First-principles data

crystal; symmetry; system; method; result; experiment
CdFe4Mn2Sn; R-3m, rhombohedral; -; MACE-MPA-0 (machine-learned potential); "Hill-averaged shear modulus GH 39.55 GPa; Young's modulus E in the Hill approximation 106.7 GPa; c11 208.8 GPa; c12 84.36 GPa; c13 58.61 GPa; c33 238.3 GPa"; -
GeNi3PtSi3; Pm, monoclinic; at 3 GPa; PET-OMat-S (machine-learned potential); mean atomic volume 13.1 A^3/atom; -
graphane (CH); P-3m1, trigonal; -; r2SCAN+rVV10; mean atomic volume 6.3 A^3/atom; -
GeO4Zr; Cmmm, orthorhombic; -; PBEsol; bulk modulus 208 GPa; GeO4Zr (I41/a): bulk modulus 238 GPa (high-pressure angle-dispersive powder X-ray diffraction)
HfN; P6_3/mmc, hexagonal; -; PBE; enthalpy of formation -1.68 eV/atom; HfN (B1, Fm-3m): formation enthalpy -88.2 kcal/mol (298 K)
Cd2Zn2S3Se; P3m1; on the lattice of Mg2Zn2S3Se; r2SCAN; lowest ω_opt(Γ) (< 0 if imaginary) 28.26 cm⁻¹; -
Ba3KO9Ru2; P6_3/mmc, hexagonal; -; PBE; enthalpy of formation -1.83 eV/atom; -
Mg2SSe; P-4m2, tetragonal; under uniaxial strain of -0.5% in the [110] direction; PBEsol; "cell parameter a 4.092 angstrom; c-axis lattice parameter 5.795 angstrom; ρ_calc 2.732 g/cm³; average nearest-neighbor distance 2.486 angstrom; min. S–1NN distance 2.464 angstrom; longest S bond length in the first coordination shell 2.464 angstrom"; -